Computed values

1. ReO3-type aluminum fluoride, under biaxial strain of -0.75% in the (111) plane: r2SCAN calculated smallest direct gap 9.463 eV [experiment: unstrained AlF3 (R-3c): band gap 11.0 eV (approximate value)]
2. InAlN2 (space group P3m1): LDA electron effective mass 0.13 m_e
3. ThCo2 (space group P6/mmm): PET-OMat-S (machine-learned potential) volume 18 Å³/atom
4. Sr2ZrSnO6 (space group P4/mmm): PBE volume 14 Å³/atom
5. CuNi4GaSe8 (space group F-43m), under biaxial strain of +0.75% in the (110) plane: PBEsol density of states within about 0.4 eV of the Fermi level 0.585 states/eV per atom, energy relative to the unstrained cell 0.719 meV/atom
6. In2AlNSb2 (space group P3m1), at 2 GPa: RPBE density of states within about 0.2 eV of the Fermi level 0.195 states/eV per atom
7. Al2AsSb (space group P3m1), under biaxial strain of -1% in the (0001) plane: PBEsol (remark: without LO-TO splitting) highest zone-center phonon 359 cm-1
8. KAg2PS4 (space group I-42m): PBEsol electron effective mass 0.23 m_e
9. K5AgS3 (space group P-62m): PBEsol formation energy -0.8 eV/atom
10. Sc3SbSe3Te3 (space group Cm): PBE (remark: doubtful: it includes the strain energy of another functional's geometry) formation energy -1.1 eV/atom
11. W4Se5Te3 (space group Cm): PBE+D3(BJ) shortest distance from Se to its first shell of neighbours 2.531 Å, longest distance from Se to its first shell of neighbours 2.554 Å
12. ScHfH4 (space group R-3m): PBE volume 9 Å³/atom
13. fluorite-type Al2Cu (space group Fm-3m), initial space group: Fm-3m: LDA formation energy -0.2 eV/atom [experiment: Al2Cu (I4/mcm): formation enthalpy -9.75 kcal/mol (298 K)]
14. BaFeCoAs2 (space group I-4m2), under biaxial strain of -2.4% in the (100) plane: PBE lattice constant c 12.60 Å, density 6.955 g/cm³, mean distance to the nearest neighbour 2.508 Å, shortest distance from As to its first shell of neighbours 2.296 Å, longest distance from As to its first shell of neighbours 2.331 Å, strain normal to the (100) plane 1.531 %
15. MnFe3Ge8 (space group C222), -1% uniaxial strain along [010]: LDA longest distance from Ge to its first shell of neighbours 3.081 Å, mean transverse strain 0.233 %
16. W2MoS3Se3 (space group Cm), under biaxial strain of -1.5% in the (001) plane: optB86b-vdW calculated smallest direct gap 1.483 eV
17. In5Ga3Se8 (space group C2): HSE06@PBE calculated band gap 0.8 eV
18. Pb2TiSnO6 (space group I4mm), under biaxial strain of +0.8% in the (001) plane: PBEsol electron effective mass 0.32 m_e
19. Lu2CdSe4 (space group Fd-3m), +1.5% biaxial strain in the (110) plane: PET-OMat-S (machine-learned potential) volume 29 Å³/atom
20. BeCd3S2Se2 (space group P3m1): PBEsol lattice constant a 4.027 Å, lattice constant c 13.45 Å, density 4.994 g/cm³, mean distance to the nearest neighbour 2.405 Å, shortest distance from S to its first shell of neighbours 2.072 Å, longest distance from S to its first shell of neighbours 2.511 Å
21. CoNi4Si10 (space group I4/m): GFN1-xTB (tight binding) volume 15 Å³/atom
22. Pb3HgSe4 (space group R3m): PET-OMAD-S (machine-learned potential) lowest optical phonon at the zone centre (negative if imaginary) -25.04 cm⁻¹
23. BeSiN2 (space group P-6m2): PET-MAD-S 1.6 (machine-learned potential) volume 10 Å³/atom [experiment: BeSiN2 (Pna21): volume 8.36 Å³/atom (diffraction)]
24. Ta4NbC5 (space group P-6m2): PET-MAD-S 1.6 (machine-learned potential) elastic constant C44 48.73 GPa, Poisson's ratio (Hill average) 0.304, longitudinal speed of sound in a polycrystal 5.325 km/s, transverse speed of sound in a polycrystal 2.823 km/s, elastic Debye temperature 415.0 K
25. InBNAs (space group R3m): LDA density of states within about 0.2 eV of the Fermi level 0.032 states/eV per atom
26. CdGeSe2, atomically thin sheet: PBEsol (remark: doubtful) electron affinity 5.6 eV
27. Si4GeSn3 (space group P2): GFN1-xTB (tight binding) shear modulus (Hill average) 22.30 GPa, Young's modulus (Hill average) 60.42 GPa, Poisson's ratio (Hill average) 0.354, Vickers hardness (empirical estimate) 3.368 GPa, longitudinal speed of sound in a polycrystal 4.672 km/s, transverse speed of sound in a polycrystal 2.218 km/s
28. K2Li2AsBr (space group R3m), pressure: 2 GPa: r2SCAN volume 30 Å³/atom
29. Ba2ZrTiO6 (space group P4/mmm), under biaxial strain of +2% in the (001) plane: PBE calculated band gap 2.1 eV [experiment: unstrained Ba2ZrTiO6 (alloy, Pm-3m): band gap 3.3 eV (diffuse reflectance)]
30. AlB3N4 (space group Pmm2), pressure: 1.5 GPa: LDA volume 9 Å³/atom
31. Pb2ZrSnSe6 (space group Cm), +2.25% [100]/[010] shear strain: PBE0@PBE calculated band gap 2.0 eV
32. Zn6S2Se3Te (space group P3m1): HSE06@PBE calculated band gap 1.2 eV